{"compound": "Mn2Ni3Au3", "space_group": "No. 47", "method": "r²SCAN", "remark": "without LO-TO splitting", "highest zone-center phonon frequency [cm-1]": 232}
{"compound": "orthorhombic lanthanum lutetium oxide", "system": "under biaxial strain of -1.2% in the (100) plane", "method": "r²SCAN", "calculated band gap [eV]": 4.7, "expt.": "LaLuO3 (Pnma): optical gap 5.6 eV (at an unstated temperature, on a single crystal)"}
{"compound": "VCoSi", "space_group": "No. 62", "system": "+3.6% shear, axes [100] and [010]", "method": "GGA-PBEsol", "density of states within about 0.4 eV of the Fermi level [states/eV per atom]": 0.753, "energy relative to the unstrained cell [meV/atom]": 7.728, "shear stress [GPa]": 5.858}
{"compound": "Ba2CoNbO6", "space_group": "Fm-3m", "method": "PET-OMAD-S (machine-learned potential)", "volume [Å³/atom]": 12}
{"compound": "BaPbI", "space_group": "R-3m", "method": "vdW-DF3-opt1", "shear modulus (Hill average) [GPa]": 8.26, "Young's modulus (Hill average) [GPa]": 21.65, "elastic constant C11 [GPa]": 36.34, "elastic constant C12 [GPa]": 19.59, "elastic constant C13 [GPa]": 13.81, "elastic constant C33 [GPa]": 19.00}
{"compound": "BaPbRhGe2", "space_group": "No. 107", "method": "HSE", "formation energy [eV/atom]": -0.5}
{"compound": "Au2Ag2Ga", "space_group": "P4/mbm", "system": "-3% uniaxial strain along [110]", "method": "MACE-MPA-0 (machine-learned potential)", "volume [Å³/atom]": 19}
{"compound": "AgAuSn", "space_group": "F-43m", "method": "WC", "density of states within about 0.2 eV of the Fermi level [states/eV per atom]": 0.371, "mean Fermi velocity [10⁵ m/s]": 11.07}
{"compound": "Pt2Ni", "space_group": "No. 63", "method": "AM05", "density of states within about 0.2 eV of the Fermi level [states/eV per atom]": 1.530, "spin polarisation near the Fermi level [%]": -44.12, "largest spin moment on one atom [μB]": 0.727}
{"compound": "C5H8S3", "space_group": "No. 15", "method": "r2SCAN+D3(BJ)", "mean electron effective mass [m_e]": 2.39}
{"compound": "Ga2AlN2P", "space_group": "No. 186", "system": "-4.5% axial strain in the [1-100] direction", "method": "LAK", "density of states within about 0.4 eV of the Fermi level [states/eV per atom]": 0.044}
{"compound": "RbCuF6", "space_group": "No. 148", "system": "in the unit cell of CsCuF6", "method": "GGA-PBEsol", "bulk modulus [GPa]": 7}
{"compound": "AuPbBi", "space_group": "F-43m", "method": "TM", "remark": "doubtful: the k-mesh, or the interpolation on it, may be too coarse", "mean Fermi velocity [10⁵ m/s]": 8.027}
{"compound": "Ta2Ni2Zn3", "space_group": "No. 12", "method": "vdW-DF-cx", "remark": "doubtful: it includes the strain energy of another functional's geometry", "formation energy [eV/atom]": -0.1}
{"compound": "CaPd5AlGa", "space_group": "Cmmm", "method": "PET-OMAD-S (machine-learned potential)", "bulk modulus [GPa]": 125}
{"compound": "TiCo7", "space_group": "P-6m2", "system": "+1.5% biaxial strain in the (0001) plane, other dimensions held", "method": "GGA-PBEsol", "remark": "doubtful", "net magnetic moment [μB/atom]": 1.1}
{"compound": "C28H24N2O4S4", "space_group": "P-1", "method": "DD-r2SCANH", "calculated band gap [eV]": 2.8}
{"compound": "Mg4CdHgZn2Se8", "space_group": "No. 6", "method": "r²SCAN", "volume [Å³/atom]": 26}
{"compound": "Hf3Pd2Al3", "space_group": "No. 189", "method": "rev-vdW-DF2", "density of states within about 0.2 eV of the Fermi level [states/eV per atom]": 0.574}
{"compound": "AlGa", "space_group": "No. 63", "method": "SG4", "formation energy [eV/atom]": 0.1}
{"compound": "HfTaTi2O8", "space_group": "No. 12", "system": "under biaxial strain of +3% in the (001) plane", "method": "HSE", "largest spin moment on one atom [μB]": 0.464}
{"compound": "Hf4Ta4Ti7Mn", "space_group": "No. 215", "method": "r²SCAN", "formation energy [eV/atom]": 0.1}
{"compound": "Fe2PtNiSi4", "space_group": "No. 38", "method": "OFR2", "calculated band gap [eV]": 0.0}
{"compound": "HfMnCoPt", "space_group": "No. 47", "method": "r²SCAN", "net magnetic moment [μB/atom]": 1.0}